Simulation summary

HfSnO₄ [Cmmm] / PET-OMAD-S (machine-learned potential) / orientation-averaged phonon thermal conductivity at room temperature 27.64 W/m·K / isotropic average of the lattice thermal conductivity tensor at room temperature in the absence of isotopic disorder 28.13 W/m·K
TlSe-type TlInTe₂, at 1.5 GPa / PET-OMAD-S (machine-learned potential) / orientation-averaged phonon thermal conductivity at room temperature 0.674 W/m·K / basal-plane (⊥ c) lattice thermal conductivity at room temperature 0.487 W/m·K / lattice thermal conductivity κ_L along c at room temperature 1.048 W/m·K / isotropic average of the lattice thermal conductivity tensor at room temperature in the absence of isotopic disorder 0.677 W/m·K [experiment: TlInTe2 (I4/mcm) at ambient pressure: thermal conductivity = 0.5 W/(m K) (295 K)]